r2SCAN+rVV10 run on Zn3HgSe4 (space group Pmn21) finished: mean atomic volume = 23.9 Å³/atom
r2SCAN+rVV10 run on (100)-oriented rock-salt terbium monoselenide surface finished: work function = 2.75 eV
DFT-LDA run on MoRu3 (space group P-6m2) finished: mean atomic volume = 13.6 Å³/atom
r2SCAN+rVV10 run on trigonal lithium metaniobate finished: compression modulus = 122 GPa; vs measured: bulk modulus = 112 GPa
HSE06 hybrid DFT run on LaB2O4F (space group Pbca) finished: theoretical minimum direct band gap = 7.65 eV, theoretical Eg^SOC = 7.65 eV
DFT-LDA run on YAM (yttrium aluminium monoclinic), compare: mixture finished: V0 (LDA) = 13.06 Å³/atom, LDA formation energy = -3.746 eV atom⁻¹; vs measured: volume = 13.60 Å³/atom (293 K, diffraction)
r2SCAN meta-GGA run on Rh9Y2B6 (space group P6/mmm) finished: total magnetic moment per atom = 0.00 Bohr magnetons per atom
HSE06 hybrid DFT run on Cu2ZnSiSe3S (space group Pc) finished: total magnetic moment per atom = 0.00 Bohr magnetons per atom
r2SCAN meta-GGA run on PtSr2Te (space group Fm-3m) finished: lowest antisite pair formation energy = -0.28 eV
RPA, on RPBE's structures run on (111)-oriented L12 Pd3Cr surface (space group Pm-3m) finished: RPA adsorption energy of H = -0.55 eV
r2SCAN meta-GGA run on AlCuPu (space group P-62m) finished: total magnetic moment per atom = 0.00 Bohr magnetons per atom
HSE06 hybrid DFT run on wolframite-type indium orthoniobate finished: HSE06 Fermi surface complexity factor for electrons = 2.2, effective mass m* of electrons along the axis of smallest mass from the HSE06 hybrid functional = 0.95 m0, HSE06 conduction-band effective mass in the heavy-mass direction = 1.73 m0, smallest HSE06-calculated vertical energy difference between the electron band and the next band near the CB edge = 0.10 eV, assured HSE06 conduction-band complexity factor = 2, assured conduction-band density of states effective mass at the HSE06 level = 1.99 m0